formula  space group  system  functional  result  measured
NbTaK2O6  P4/mmm  -  DFT-LDA  cell parameter a 3.960 Å; cell length c 7.919 Å; ρ_calc 5.992 g/cm^3; nearest-neighbor distance averaged over all atoms 2.141 Å  -
In2ScY3N6  Pmmm  +2% biaxial strain in the (001) plane  r2SCAN meta-GGA  cell parameter a 3.447 Å; cell parameter along the b axis 4.852 Å; cell length c 10.02 Å; ρ_calc 6.196 g/cm^3; nearest-neighbor distance averaged over all atoms 2.388 Å; distance from nitrogen to the closest atom in its first coordination shell 2.332 Å  -
Cd2SeS  P-4m2  +0.75% biaxial strain in the (001) plane  DFT (PBE)  cell parameter a 4.309 Å; cell length c 5.986 Å; ρ_calc 5.017 g/cm^3; nearest-neighbor distance averaged over all atoms 2.603 Å; distance from selenium to the closest atom in its first coordination shell 2.665 Å; longest center-to-vertex distance in the Se coordination polyhedron 2.665 Å  -
VTi2TaSi4  Pmm2  at 12 GPa  DFT (PBEsol)  cell parameter a 3.412 Å; cell parameter along the b axis 7.432 Å; cell length c 4.195 Å; ρ_calc 6.869 g/cm^3; nearest-neighbor distance averaged over all atoms 2.513 Å; distance from silicon to the closest atom in its first coordination shell 2.500 Å  -
Ru2GeSi  P21  -1.6% uniaxial strain along [010]  DFT (PBE)  cell parameter a 4.837 Å; cell parameter along the b axis 4.739 Å; cell length c 4.852 Å; ρ_calc 9.044 g/cm^3; nearest-neighbor distance averaged over all atoms 2.427 Å; distance from ruthenium to the closest atom in its first coordination shell 2.413 Å  -
3R-TaS2  -  -  PBE+D3(BJ)  cell parameter a 3.300 Å; cell length c 17.87 Å; ρ_calc 7.245 g/cm^3; nearest-neighbor distance averaged over all atoms 2.466 Å  a = 3.32, c = 17.94 Å (3-layer polytype, powder X-ray diffraction); TaS2 (phase not stated): density = 6.9 g/cm³
TaNbC2  P4/mmm  -  DFT (PBEsol)  cell parameter a 3.148 Å; cell length c 4.434 Å; ρ_calc 11.26 g/cm^3; nearest-neighbor distance averaged over all atoms 2.217 Å; distance from carbon to the closest atom in its first coordination shell 2.217 Å; longest center-to-vertex distance in the C coordination polyhedron 2.226 Å  -
Al4PAs3  Cm  -1.5% biaxial strain in the (001) plane  DFT (PBEsol)  cell parameter a 14.53 Å; cell parameter along the b axis 3.912 Å; cell length c 6.910 Å; ρ_calc 3.450 g/cm^3; nearest-neighbor distance averaged over all atoms 2.403 Å; distance from arsenic to the closest atom in its first coordination shell 2.422 Å  -
SnCd7  P4/mmm  -  r2SCAN meta-GGA  cell parameter a 4.471 Å; cell length c 8.995 Å; ρ_calc 8.361 g/cm^3; nearest-neighbor distance averaged over all atoms 3.123 Å; distance from tin to the closest atom in its first coordination shell 3.162 Å; longest center-to-vertex distance in the Sn coordination polyhedron 3.233 Å  -
Ti2MoVSi4  Pmm2  -3% biaxial strain in the (010) plane  DFT (PBE)  cell parameter a 2.850 Å; cell parameter along the b axis 8.187 Å; cell length c 4.777 Å; ρ_calc 5.288 g/cm^3; nearest-neighbor distance averaged over all atoms 2.581 Å; distance from titanium to the closest atom in its first coordination shell 2.644 Å  -
NbYO4  P-4m2  -  DFT (PBE)  cell parameter a 3.593 Å; cell length c 5.452 Å; ρ_calc 5.799 g/cm^3; nearest-neighbor distance averaged over all atoms 2.097 Å; distance from oxygen to the closest atom in its first coordination shell 2.019 Å; longest center-to-vertex distance in the O coordination polyhedron 2.605 Å  NbYO4 (β-fergusonite, C2/c): density = 5.57 g/cm³ (calculated from cell)
Hf2ScNaO6  Pmm2  at 3 GPa  DFT (PBEsol)  cell parameter a 3.950 Å; cell parameter along the b axis 8.100 Å; cell length c 4.098 Å; ρ_calc 6.596 g/cm^3; nearest-neighbor distance averaged over all atoms 2.062 Å; longest center-to-vertex distance in the Hf coordination polyhedron 2.139 Å  -
IrRu3  Pmm2  +0.75% biaxial strain in the (010) plane  r2SCAN meta-GGA  cell parameter a 2.736 Å; cell parameter along the b axis 4.276 Å; cell length c 4.744 Å; ρ_calc 14.83 g/cm^3; nearest-neighbor distance averaged over all atoms 2.656 Å; distance from iridium to the closest atom in its first coordination shell 2.661 Å  -
Hf3ZrS5Se3  Pm  +3% uniaxial strain along [100]  PBE+D3(BJ)  cell parameter a 6.505 Å; cell parameter along the b axis 3.634 Å; cell length c 11.70 Å; ρ_calc 6.149 g/cm^3; nearest-neighbor distance averaged over all atoms 2.574 Å; distance from zirconium to the closest atom in its first coordination shell 2.552 Å  -
HfBaN2  R3m  -1.2% biaxial strain in the (0001) plane  DFT (PBEsol)  cell parameter a 3.592 Å; cell length c 20.44 Å; ρ_calc 7.503 g/cm^3; nearest-neighbor distance averaged over all atoms 2.124 Å; distance from barium to the closest atom in its first coordination shell 2.477 Å; longest center-to-vertex distance in the Ba coordination polyhedron 2.477 Å  -
Co5RhMn2B2  P4/mbm  -  DFT (PBE)  cell parameter a 8.699 Å; cell length c 2.822 Å  -
brownmillerite-type In2Sr2O5  -  -  DFT (PBE)  cell parameter a 15.96 Å; cell parameter along the b axis 6.134 Å; cell length c 5.910 Å; ρ_calc 5.566 g/cm^3; nearest-neighbor distance averaged over all atoms 2.184 Å; distance from oxygen to the closest atom in its first coordination shell 2.046 Å  a = 15.84, b = 6.049, c = 5.81 Å (diffraction, on the paper's own axes)
Li2ZrMn3O8  Cc  -  PBE+U  cell parameter a 5.849 Å; cell parameter along the b axis 10.61 Å; cell length c 9.828 Å; β angle of the conventional unit cell 90.10 deg  -
Pt3Ta2Se8  Pbam  -1% biaxial strain in the (001) plane  DFT (PBEsol)  cell parameter a 10.74 Å; cell parameter along the b axis 14.88 Å; cell length c 3.563 Å; ρ_calc 9.208 g/cm^3; nearest-neighbor distance averaged over all atoms 2.473 Å; distance from platinum to the closest atom in its first coordination shell 2.423 Å  -
Al10CoMo  R-3  -  DFT-LDA  cell parameter a 4.850 Å; cell length c 25.67 Å; ρ_calc 4.045 g/cm^3; nearest-neighbor distance averaged over all atoms 2.639 Å; distance from molybdenum to the closest atom in its first coordination shell 2.696 Å; longest center-to-vertex distance in the Mo coordination polyhedron 2.800 Å  -
MnLiF3  Pccn  -  DFT (PBE)  cell parameter a 5.003 Å; cell parameter along the b axis 8.838 Å; cell length c 10.71 Å; ρ_calc 3.335 g/cm^3; nearest-neighbor distance averaged over all atoms 1.977 Å; minimum pair distance r_min around Mn sites 2.106 Å  -
Zn3Hg3S5Se  P3m1  -  DFT (PBEsol)  cell parameter a 3.968 Å; cell length c 19.97 Å; ρ_calc 6.323 g/cm^3; nearest-neighbor distance averaged over all atoms 2.404 Å; distance from selenium to the closest atom in its first coordination shell 2.438 Å; longest center-to-vertex distance in the Se coordination polyhedron 2.610 Å  -
anatase HfO2  I41/amd  +1% biaxial strain in the (001) plane  DFT (PBEsol)  cell parameter a 4.012 Å; cell length c 10.33 Å; ρ_calc 8.403 g/cm^3; nearest-neighbor distance averaged over all atoms 2.062 Å; distance from hafnium to the closest atom in its first coordination shell 2.062 Å; longest center-to-vertex distance in the Hf coordination polyhedron 2.108 Å  unstrained HfO2 (tetragonal, P42/nmc): density = 10.01 g/cm³ (high-temperature phase)
Pb2Os3Sm  P6/mmm  at 3 GPa  DFT (PBEsol)  cell parameter a 5.616 Å; cell length c 4.390 Å; ρ_calc 15.72 g/cm^3; nearest-neighbor distance averaged over all atoms 2.815 Å; mean Sm-site bond distance (CN = 18) 3.457 Å  -